DFT results

Formula & Symmetry & Case & measured & Functional & Remark & Result \\
\hline
GaInP$_2$ & No. 156 & -1.5% isotropic strain within the (0001) plane & unstrained GaInP2 (alloy, F-43m): band gap 1.9 eV (295 K) & HSE06 hybrid DFT & - & calculated direct band gap 1.576 eV \\
Zn$_3$P$_2$O$_8$ & No. 2 & -2.25% uniaxial deformation along [010] & - & GW (G0W0@r2SCAN) & doubtful: the pseudopotential, basis or grid may have caused an error & calculated direct band gap 6.400 eV \\
Nb$_6$Mg$_3$O$_{11}$ & No. 164 & +1.5% isotropic strain within the (10$\bar{1}$0) plane & - & HSE06 hybrid DFT & - & calculated direct band gap 1.650 eV; elastic strain energy 5.726 meV/atom; average of the two in-plane principal stresses (tension taken as positive) 5.463 GPa \\
RbZnAuTe2 & Cmme & +2.4% biaxial strain in the (010) plane & - & r2SCANh & - & calculated direct band gap 2.554 eV \\